First-principles data

Calculations on La2ScAg3 (space group P4/mmm, No. 123) with r²SCAN+D3(BJ)+SOC yield a volume per atom of 24.2 A^3/atom.
With r²SCAN+rVV10, we obtain for GeAs4STe6 (space group P-3m1) a volume per atom of 26.7 A^3/atom.
With PET-MAD-S 1.6 (machine-learned potential), we obtain for TlBiF6 (space group R-3m, No. 166) a volume per atom of 17.6 A^3/atom.
With PBEsol, we obtain for LaAuF6 (space group Fm-3m) (remark: doubtful) a volume per atom of 21.3 A^3/atom.
Calculations on ordered Mo0.25W0.75O3 (space group Pm, No. 6) ((001)-plane biaxial strain: +0.8%) with PBEsol yield a volume per atom of 14.1 A^3/atom.
Calculations on MgLaCuP2 (space group P3m1) (-0.8% biaxial strain in the (11-20) plane) with r²SCANh+SOC yield a volume per atom of 20.4 A^3/atom.
Calculations on Hf2NbSe2Te4 (space group P3m1) (+1.5% uniaxial strain along [11-20]) with rVV10 yield a volume per atom of 28.4 A^3/atom.
With HSE06, we obtain for TaOsRh2 (space group P4/mmm, No. 123) a volume per atom of 14.4 A^3/atom.
Calculations on SrYAuSe3 (space group Cmcm) with HISS yield a volume per atom of 25.4 A^3/atom.
Calculations on SrHgCu2As2 (space group P-3m1, No. 164) with HSE06 yield a volume per atom of 20.0 A^3/atom.
With GFN1-xTB (tight binding), we obtain for Ge6SiC (space group P3m1, No. 156) ((0001)-plane biaxial strain: +0.75%) a volume per atom of 21.4 A^3/atom.
Calculations on GaAl4N2As3 (space group R3m, No. 160) with r2SCAN yield a volume per atom of 17.5 A^3/atom.
With PBEsol, we obtain for wurtzite CdTe (space group P63mc, No. 186) ((11-20)-plane biaxial strain: +3%) a volume per atom of 35.3 A^3/atom. In experiments on unstrained CdTe (F-43m), the volume is 34.01 Å³/atom (diffraction).
With PBEsol, we obtain for SrAuSb (space group P63/mmc, No. 194) a volume per atom of 27.3 A^3/atom. As measured, it has a volume of 27.40 Å³/atom (diffraction).
With PBEsol, we obtain for La3Y3Zn3AlSn2 (space group Imm2, No. 44) a volume per atom of 25.2 A^3/atom.
Calculations on HfTaMo2 (space group P4/mmm, No. 123) with WC yield a volume per atom of 17.1 A^3/atom.
Calculations on BeOsGe (space group I4mm, No. 107) with LDA yield a volume per atom of 11.8 A^3/atom.
With HSE06, we obtain for BaYPd2Al4 (space group Amm2, No. 38) a volume per atom of 21.5 A^3/atom.
With r2SCAN, we obtain for Pb6CdSTe6 (space group R3m, No. 160) a volume per atom of 32.6 A^3/atom.
Calculations on CrAu4 (space group I4/m) with PBEsol (remark: not the ground state) yield a volume per atom of 16.4 A^3/atom.
With HSE06, we obtain for ordered LaAlSe0.5S1.5 (space group Pm, No. 6) a volume per atom of 22.1 A^3/atom.
With r2SCAN, we obtain for TlScF6 (space group R-3, No. 148) (remark: doubtful: two programs disagree under PBEsol) a volume per atom of 15.3 A^3/atom.
Calculations on LaCo2Sb2 (space group Fmmm, No. 69) with SevenNet-0 (machine-learned potential) yield a volume per atom of 20.5 A^3/atom.
Calculations on θ-TaN (space group P-6m2, No. 187) with r²SCAN+rVV10 yield a volume per atom of 10.8 A^3/atom. Experiment gives TaN (P-6m2) a volume of 10.78 Å³/atom (diffraction).
Calculations on half-Heusler TiIrSb (under uniaxial strain of -1.2% in the [110] direction) with PET-OMAD-S+D3(BJ) (machine-learned potential) yield a volume per atom of 18.4 A^3/atom.
Calculations on CuAl3P2S2 (space group P-4m2) with PET-OMat-S (machine-learned potential) yield a volume per atom of 19.8 A^3/atom.
Calculations on CdHg4S4Se (space group R3m) with r2SCAN yield a volume per atom of 26.6 A^3/atom.
With r2SCAN, we obtain for Ba2Lu2O5 (space group P4/mmm) (-1.5% biaxial strain in the (001) plane) a volume per atom of 16.9 A^3/atom.
Calculations on AuCuInGaTe4 (space group I-4, No. 82) with optPBE-vdW yield a volume per atom of 31.7 A^3/atom.
With HSE06, we obtain for CuZn2GaTe4 (space group I-42m, No. 121) a volume per atom of 28.3 A^3/atom.
Calculations on W2RuPt (space group P4/mmm, No. 123) with r2SCAN yield a volume per atom of 14.9 A^3/atom.
Calculations on BaInO6I (space group P312, No. 149) with HSE06 yield a volume per atom of 16.1 A^3/atom.